formula & space group & system & theory & volume [Å³/atom] & expt. \\
\hline
Al3N2As & I-4m2 & - & SG4 & 13.6 & - \\
Hf-Zr-Mo-Cu compound HfZrMoCu & P4mm & - & HISS & 18.1 & - \\
V-Mo-Ir compound V$_2$MoIr & P4/mmm & - & HSE06 hybrid DFT & 13.7 & - \\
SrCaCd$_4$O$_6$ (strontium calcium cadmium oxide) & C2 & - & r2SCAN meta-GGA & 13.8 & - \\
Li2TiN2 & P-3m1 & - & PET-OMat-S+D3(BJ) (machine-learned potential) & 8.5 & - \\
Hf-Ta-Al compound HfTa$_2$Al$_4$ & I4/mmm & - & DFT (PBEsol) & 17.1 & - \\
BaSbAsBi & Cm & - & r2SCAN+D3(BJ)-ATM & 34.0 & - \\
In$_2$O$_2$ClBr & Pmm2 & - & HSE06+D3(BJ) & 19.9 & - \\
Mg-Cd-Pt-In compound MgCdPt$_2$In$_2$ & P$\bar{4}$m2 & -1% (001) biaxial strain & HSEsol & 20.8 & - \\
PtNiGe$_2$ (platinum nickel germanide) & Pmc2$_1$ & - & optB88-vdW & 15.4 & - \\
Ta3Ga2 & P4/mbm & - & DFT (PBEsol) & 16.2 & - \\
PbSnSSe & R3m & +1.6% [1$\bar{1}$00] uniaxial strain & CHGNet 0.3.0 (machine-learned potential) & 27.5 & - \\
Na-Li-Be-Bi compound NaLiBe$_2$Bi$_2$ & P$\bar{3}$m1 & - & r2SCAN meta-GGA & 21.2 & - \\
GaSbO3 & R3m & - & MACE-MPA-0 (machine-learned potential) & 13.3 & - \\
CaO (calcium oxide) & - & -1% (110) biaxial strain & DFT (PBEsol) & 13.4 & unstrained CaO (Fm-3m): volume 13.92 Å³/atom (300 K, diffraction) \\
Sr2CdAu & Amm2 & - & r2SCAN+SOC & 32.0 & - \\